Calculated properties

With r²SCAN+D3(BJ)+SOC, we obtain for CAtN [R3m] (on the lattice of CIN) a calculated bandgap energy of 2.80 eV.

Calculations on GaAl4As5 [I-4m2] (+2% uniaxial strain along [110], other dimensions held) with PBEsol yield an effective mass of electrons of 0.12 m_0.

With HSE06, we obtain for TaVP2O10 [P4mm] (at 4 GPa) a calculated bandgap energy of 2.88 eV.

With r2SCAN, we obtain for C2Nb2SiTa2 [R3m, #160] (+2.4% biaxial strain in (0001), no Poisson relaxation) a calculated bandgap energy of 0.00 eV.

Calculations on Pt4V [C2/m, #12] with PET-OMat-S (machine-learned potential) yield a ΔE_f of -0.38 eV per atom.

Calculations on BaF6Sn [Fm-3m, #225] (under biaxial strain of -0.8% in the (111) plane) with HSE06 yield a calculated bandgap energy of 8.15 eV.

With r2SCAN, we obtain for AlMn [Pm-3m, #221] (under biaxial strain of +1% in the (110) plane) a calculated bandgap energy of 0.00 eV.

With r2SCAN, we obtain for HfSe3Sr [Amm2, #38] (remark: doubtful) an orientationally averaged effective hole mass (harmonic average) of 0.617 m_0.

Calculations on H2HfS2 [C2/m, #12] with DSH yield a calculated bandgap energy of 2.48 eV.

Calculations on CoGe2Mn3V2 [R3m, #160] with MACE-MPA-0 (machine-learned potential) yield a lowest optical phonon frequency at Γ (imaginary shown as negative) of 138.3 1/cm.

With PBEsol, we obtain for HfMo4O16Zr [C2, #5] (at a pressure of 20 GPa) a cell volume per atom of 11.0 Å³/atom.

With r²SCAN+rVV10, we obtain for BaCa3Cu2Pt6 [R3m, #160] a ΔE_f of -0.79 eV per atom.

Calculations on Au5MgP [P4/mmm, #123] with r2SCAN yield a ΔE_f of -0.12 eV per atom.

Calculations on CrPt5 [Pm] (+1.2% uniaxial strain along [010]) with PBEsol yield an a of 2.728 Å, a unit-cell edge length b of 4.609 Å, a c lattice constant of 7.175 Å, a ρ of 19.26 g/cm3, an avg. NN distance r_NN of 2.667 Å and a minimum distance from Pt to its nearest neighbors of 2.622 Å.

Calculations on CH3N3O2S [P-1, #2] (uniaxial strain ∥ [001]: +1%) with rVV10 yield a calculated bandgap energy of 3.78 eV.

Calculations on ordered Mo0.25W0.75Te2 [Imm2, #44] with LAK (remark: doubtful) yield an effective mass of electrons of 0.48 m_0.

With MACE-MPA-0 (machine-learned potential), we obtain for In5NiY3 [P-62m, #189] a single-crystal elastic constant C44 of 53.77 GPa, a Poisson's ratio (Voigt–Reuss–Hill average) of 0.274, an isotropic aggregate V_P of 3.927 km s⁻¹, an aggregate shear-wave velocity V_S of 2.192 km s⁻¹ and a θ_D from elastic constants of 252.3 K.

With LDA, we obtain for AsLa2Se [Pmmn, #59] a density of states within about 0.4 eV of the Fermi energy of 0.451 states/eV per atom.

Calculations on Ni7LiCu4 [Pmm2] with PBEsol yield a cell volume per atom of 10.7 Å³/atom.

With r2SCAN, we obtain for GeC [P3m1] an a of 3.228 Å, a c lattice constant of 13.22 Å, a ρ of 5.889 g/cm3, an avg. NN distance r_NN of 1.978 Å, a minimum distance from Ge to its nearest neighbors of 1.977 Å and a longest Ge bond length in the first coordination shell of 1.988 Å.

With non-SCC DFTB (tight binding), we obtain for beta-cristobalite O2Si [Fd-3m, #227] a cell volume per atom of 16.2 Å³/atom. Experimentally, it has a volume of 15.04 Å³/atom (diffraction).

Calculations on AlCu2Ga5Ir2Ni2 [I4mm, #107] (at a pressure of 16 GPa) with PBEsol yield a density of states within about 0.4 eV of the Fermi energy of 0.274 states/eV per atom.

Calculations on AuPdSn6 [R-3, #148] with HSE06 yield a density of states within about 0.2 eV of the Fermi energy of 0.356 states/eV per atom.

Calculations on Ag2V3 [I4/mmm, #139] with r2SCAN yield a density of states within about 0.2 eV of the Fermi energy of 0.745 states/eV per atom, a VRH shear modulus G of 48.24 GPa, a polycrystalline Young's modulus (Hill) of 130.1 GPa, a single-crystal elastic constant C11 of 240.9 GPa, a single-crystal elastic constant C12 of 96.74 GPa and a single-crystal elastic constant C13 of 120.9 GPa.

With HSE06, we obtain for CoAg2Cu [P4/mmm] (remark: doubtful: it includes the strain energy of another functional's geometry) a ΔE_f of 0.13 eV per atom.

With PBEsol, we obtain for Fe7Ga [I4/mmm] a ΔE_f of -0.05 eV per atom.

With MACE-MPA-0 (machine-learned potential), we obtain for Cu2HgO4Si [Pmn21, #31] (uniaxial strain ∥ [010]: -1.5%) a cell volume per atom of 12.6 Å³/atom.

Calculations on As3Ga2In2Sb [P3m1, #156] with r2SCAN yield a single-crystal elastic constant C33 of 127.4 GPa, a single-crystal elastic constant C44 of 26.86 GPa, a Poisson's ratio (Voigt–Reuss–Hill average) of 0.266, a Vickers hardness (empirical model) of 4.901 GPa, an isotropic aggregate V_P of 4.315 km s⁻¹ and an aggregate shear-wave velocity V_S of 2.437 km s⁻¹.

Calculations on As2O2Se [I4/mmm, #139] with PBEsol yield a calculated bandgap energy of 0.00 eV.

With PET-MAD-S 1.6 (machine-learned potential), we obtain for Hg3ZnSe4 [Amm2] (remark: without LO-TO splitting) a highest Γ-point phonon frequency of 188 1/cm.

With r²SCAN+D3(BJ), we obtain for C6H4F8N2O6 [P-1, #2] (uniaxial strain ∥ [100]: -0.5%) a calculated minimum vertical band gap of 4.942 eV.

Calculations on Br2FHKV [Pmmm, #47] (keeping the KVHFCl2 lattice) with TASK yield a net magnetic moment μ of 0.33 μB per atom.